Computed values

We ran DFT-r2SCAN on Al₄CoRh₂Pt (space group C2/m) (remark: doubtful: the cells may differ in a second way, such as a distortion that only some of them made, so their differences needn't come from the stated change) and found that its density of states within about 0.4 eV of the Fermi energy is 0.326 states/eV per atom.
When Pd at the Pt position (site 1 of 5) in ZnPt₁₄V (space group P4/mmm) (1 in 28) is calculated with DFT-HSE06, the density of states within about 0.4 eV of the Fermi energy is 0.762 states/eV per atom.
We ran rVV10 on a neutral V-on-Zr antisite in HfZrV4 (space group F-43m) (24-atom cell) and found that its density of states within about 0.4 eV of the Fermi energy is 1.894 states/eV per atom.
We ran DFT-r2SCAN on CuGe3As4 (space group Pmn21) and found that its density of states within about 0.4 eV of the Fermi energy is 0.246 states/eV per atom.
We ran MS-B86bl on a neutral Al vacancy (next to 4 Rh and 4 Ru) in Ru2RhAl3 (space group P4/mmm) (24-atom cell) and found that its density of states within about 0.4 eV of the Fermi energy is 0.718 states/eV per atom.
We ran r2SCAN+D3(BJ) on a neutral Ca-site vacancy in Pt₄MgCa₂Ge₃ (space group C222) (30-atom cell) and found that its density of states within about 0.4 eV of the Fermi energy is 0.453 states/eV per atom.
When a neutral Pd vacancy in SrPdAuGa2 (space group Cmme) (30-atom cell) is calculated with OFR2, the density of states within about 0.4 eV of the Fermi energy is 0.465 states/eV per atom.
We ran rev-vdW-DF2 on a neutral C vacancy (site 5 of 6) in Nb3WSi2C6 (space group P3m1) (36-atom cell) and found that its density of states within about 0.4 eV of the Fermi energy is 0.469 states/eV per atom.
When Fe₃Ge (space group Fm-3m) is calculated with DFT-r2SCAN, the density of states within about 0.4 eV of the Fermi energy is 0.717 states/eV per atom, the spin polarization around the Fermi energy is -42.70 % and the maximum site-projected spin moment is 2.631 μ_B. In experiments on Fe3Ge (Pm-3m), the ordered moment is 2.2 μB (for Fe, by magnetisation measurements).
We ran SG4 on O at the N position (site 2 of 3) in Mo₂Nb₂CN₃ (space group P2/m) (1 in 12) and found that its density of states within about 0.4 eV of the Fermi energy is 0.343 states/eV per atom.
We ran DFT-HSE06 on a neutral N-site vacancy (site 4 of 4) in Ga₅N₄As (space group R3m) (30-atom cell) and found that its density of states within about 0.4 eV of the Fermi energy is 0.145 states/eV per atom.
When Lu at the Ti position in L12 Rh₃Ti (25% Lu) is calculated with DFT-PBEsol, the density of states within about 0.4 eV of the Fermi energy is 0.939 states/eV per atom.